Computed values

Calculations on As incorporated on the Se sublattice ($\mathrm{As_{Se}}$) in rhombohedral ordered SnSe$_{0.5}$Te$_{0.5}$ (space group R$\bar{3}$m) (14.3% As doping) with DFT (PBEsol) yield a length of lattice vector a of 4.312 Å, a length of lattice vector c of 21.25 Å, a mean dopant–neighbour distance over the 6 closest atoms of 2.894 Å and a relative change in volume per atom of -0.305 %.

Calculations on 1T-PtSe2 (space group P-3m1) with optB88-vdW yield a volume of 21.7 Å³ per atom. When it is measured, the volume is 20.18 Å³/atom (diffraction).

Calculations on a sheet of HfZrS4 (space group C2/m) (2 layers) with DFT-LDA yield an E$_{vac}$ − E$_{VBM}$ of 6.52 eV.

With DFT (PBEsol), we obtain for a neutral Ge monovacancy ($\mathrm{V_{Ge}}$) in monoclinic Pt$_3$PdGeSi$_3$ (space group Pm) (32-atom simulation cell) an average DOS within approximately ±0.4 eV of the Fermi level of 0.241 states/eV per atom.

Calculations on a neutral N monovacancy ($\mathrm{V_{N}}$) (next to 5 Sc and 1 Y) in monoclinic YSc$_6$AlN$_8$ (space group C2/m) (32-atom cell, μ$_i$ = μ$_i$(pure element)) with LAK (remark: doubtful: it includes the strain energy of another functional's geometry) yield an energy of formation of 4.13 eV.

Calculations on B2 PdCu(110) surface (10.5-Å-thick slab) with DFT (r2SCAN) yield a surface energy γ of 1.64 J/m^2.

Calculations on orthorhombic Hf$_2$GeN$_2$O$_3$ (space group Cmc2$_1$) with DFT (PBEsol) yield a crystal density of 8.017 g/cc, a mean NN distance of 1.979 Å, a length of lattice vector a of 3.821 Å, a unit cell dimension b of 10.37 Å, a length of lattice vector c of 10.57 Å and a mean interatomic distance between hafnium and its 6 nearest neighbouring atoms of 2.115 Å.

With DFT (PBE), we obtain for the (001) surface of CrSi (space group P213) (11.4 Å film) (remark: doubtful) a work function of 4.37 eV. Experimentally, CrSi (P213) has a work function of 3.47 eV (298 K).

With DFT (PBE), we obtain for SnSiO4 (space group C2) an average electron effective mass of 0.63 m0.

Calculations on Ta incorporated on the Nb sublattice ($\mathrm{Ta_{Nb}}$) in cubic NbC (substituted fraction x = 1/16) with LAK (remark: doubtful: it includes the strain energy of another functional's geometry) yield a substitution energy E$_{sub}$ of -0.34 eV.

Calculations on In incorporated on the Ga sublattice ($\mathrm{In_{Ga}}$) (site 1 of 4) in rhombohedral ordered Ga$_{0.8}$Al$_{0.2}$As (space group R3m) (substituted fraction x = 1/12) with PBE0@PBE yield a theoretical maximum bandgap in the neighbourhood of the Fermi energy of 1.647 eV and a theoretical E$_{LUMO}$ − E$_{HOMO}$ of 1.647 eV. In experiments on Ga0.8Al0.2As (alloy, F-43m), the band gap is 1.7 eV (film, host layers of quantum well solar cell).

Calculations on orthorhombic CrB$_4$(110) surface (space group Immm) (4.9-Å-thick slab) with SevenNet-l3i5 (machine-learned potential) yield a surface energy γ of 2.31 J/m^2.

Calculations on Si incorporated on the B sublattice ($\mathrm{Si_{B}}$) (next to 4 As) in trigonal InB$_2$PAs$_2$ (space group P3m1) (substituted fraction x = 1/8) with DFT (r2SCAN) yield a substitution energy E$_{sub}$ of 0.70 eV.

With DFT (PBE), we obtain for neutral antisite S on the Pb sublattice ($\mathrm{S_{Pb}}$) in rhombohedral ordered PbS$_{0.5}$Se$_{0.5}$ (space group R$\bar{3}$m) (28-atom cell, μ$_i$ = μ$_i$(pure element)) an energy of formation of 2.40 eV.

Calculations on ZrPtGe2 (space group Pmn21) with PET-MAD-S 1.6 (machine-learned potential) yield a volume of 18.0 Å³ per atom.

Calculations on a 2D form of monoclinic SnSSe (space group C2/m) (2-layer slab) with GLLB-SC (remark: doubtful) yield an average electron effective mass of 0.36 m0.

Calculations on α-LiAlO$_2$ (space group R$\bar{3}$m) with DFT (PBEsol) yield a length of lattice vector a of 2.805 Å, a length of lattice vector c of 14.20 Å, a crystal density of 3.393 g/cc, a mean NN distance of 1.963 Å and a shortest interatomic distance d$_{min}$ of 1.917 Å. Experiment gives it a = 2.801, c = 14.214 Å (α, NaHF2 type) and a density of 3.41 g/cm³ (α).

Calculations on the (100) surface of BaNiS2 (space group P4/nmm) (10.8 Å film) with PET-OMat-S (machine-learned potential) yield a surface energy γ of 0.58 J/m^2.

Calculations on Y2Ru2O7 (space group Fd-3m) with DFT-LDA yield an average DOS within approximately ±0.4 eV of the Fermi level of 0.658 states/eV per atom, a spin polarization near the Fermi level of -8.14 % and a largest local spin magnetic moment μ$_{spin}$ of 0.127 Bohr magnetons. Experimentally, Y2Ru2O7 (Fd-3m) has an ordered moment of 1.36 μB (for Ru, roughly, by neutron scattering).

With PBE+D3, we obtain for monoclinic In$_6$Te$_2$Se$_3$S (space group Cm) a theoretical direct gap E$_g$,dir of 0.456 eV.

With DFT (PBEsol), we obtain for Ta incorporated on the Zr sublattice ($\mathrm{Ta_{Zr}}$) in C15 ZrFe$_2$ (space group Fd$\bar{3}$m) (25% Ta doping) a length of lattice vector a of 6.886 Å, a mean dopant–neighbour distance over the 16 closest atoms of 2.872 Å and a relative change in volume per atom of -2.108 %.

With DFT (PBEsol), we obtain for monoclinic Ga$_4$AlAsP$_3$Sb (space group Cm) (remark: doubtful) an average electron effective mass of 0.29 m0.

With DFT (PBEsol), we obtain for a (110) film of MgSc2Al (about 7 Å thick) an average DOS within approximately ±0.2 eV of the Fermi level of 0.940 states/eV per atom.

With hybrid DFT (HSE06), we obtain for GaAlAs2 (space group P3m1) (under +2.4% of biaxial strain in the (0001) plane) a theoretical maximum bandgap in the neighbourhood of the Fermi energy of 1.317 eV and a theoretical E$_{LUMO}$ − E$_{HOMO}$ of 1.317 eV.

With MACE-MPA-0+D3(BJ) (machine-learned potential), we obtain for tetragonal Ge$_2$CO$_2$ (space group I$\bar{4}$m2) a lowest Γ-point phonon frequency excluding acoustic modes (imaginary reported as negative) of 166.4 cm^-1.

With DFT-LDA, we obtain for hexagonal Al$_5$BN$_6$ (space group P$\bar{6}$2m) (remark: doubtful: it includes the strain energy of another functional's geometry) a ΔE$_f$ of -1.14 eV atom⁻¹.

Calculations on alpha-WSi$_2$(110) surface (13.7-Å-thick slab) with PW91 yield a work function of 4.36 eV. Experiment gives WSi2 (I4/mmm) a work function of 4.62 eV.

With DFT-LDA, we obtain for a sheet of WSSe (space group P-3m1) (4 layers) an E$_{vac}$ − E$_{VBM}$ of 4.77 eV.

With HSE06@PBE, we obtain for tetragonal InGaTe$_5$(100) surface (space group I$\bar{4}$) (11.9-Å-thick slab) an E$_{vac}$ − E$_{VBM}$ of 5.78 eV.

With rev-vdW-DF2, we obtain for neutral antisite S on the Se sublattice ($\mathrm{S_{Se}}$) in trigonal ZrWS$_3$Se (space group P3m1) (24-atom simulation cell) an average outward relaxation of the first-neighbor shell around the defect of -0.079 Å and a greatest distance moved by any host atom of 0.226 Å.

With DFT (PBE), we obtain for Cd incorporated on the In sublattice ($\mathrm{Cd_{In}}$) in hexagonal ordered In$_{0.5}$Al$_{0.5}$O (space group P6$_3$/mmc) (substituted fraction x = 1/8) (remark: doubtful: it includes the strain energy of another functional's geometry) a substitution energy E$_{sub}$ of 0.43 eV.

With PET-MAD-S 1.6+D3(BJ) (machine-learned potential), we obtain for monoclinic GeSi$_2$N$_4$ (space group P2$_1$/m) a volume of 10.9 Å³ per atom.